DFT results

[TPSS] WIn₂PO₈ (Cmmm): theoretical bandgap = 0.00 eV
[hybrid DFT (HSE06)] MgGa2Se3Te (P1), -0.75% uniaxial strain along [010]: theoretical bandgap = 2.57 eV
[M05] SiGe (P3̄m1), biaxially strained by +1.5% in the (0001) plane, cell otherwise fixed: theoretical bandgap = 1.48 eV [observed: Si0.5Ge0.5 (alloy, amorphous): optical gap 1.43 eV (film, hydrogenated a-Si,Ge:H, about 50 at.% Ge, magnetron sputtered, Tauc plot)]
[vdW-DF3-opt2] Ru₂PtNi (Cmmm), +0.8% (100) biaxial strain: theoretical bandgap = 0.00 eV
[hybrid DFT (HSE06)] Nb₂MoCo (P4/mmm), under uniaxial strain of +2.4% in the [001] direction: theoretical bandgap = 0.00 eV
[DFT (r2SCAN)] In₄SnS₃ (I4/mmm): theoretical bandgap = 0.00 eV
[DFT-PBEsol] Ta₆C₅ (C2/m), biaxially strained by +2% in the (001) plane, cell otherwise fixed: theoretical bandgap = 0.00 eV
[hybrid DFT (HSE06)] Ca3ZnAg2 (P4/mmm): theoretical bandgap = 0.00 eV
[DFT (r2SCAN)] PbB2GeO6 (R-3): theoretical bandgap = 4.50 eV
[hybrid DFT (HSE06)] InGaSe₂ (Cc): theoretical bandgap = 1.25 eV
[PBEsol+SOC] Ti₃Mo₂Co (P4/mmm): theoretical bandgap = 0.00 eV
[DD-RSH-CAM+SOC] RbLuS₂ (P6₃/mmc): theoretical bandgap = 4.04 eV [observed: RbLuS2 (R-3m): band gap 4.0 eV (doped, band edge in photoluminescence excitation)]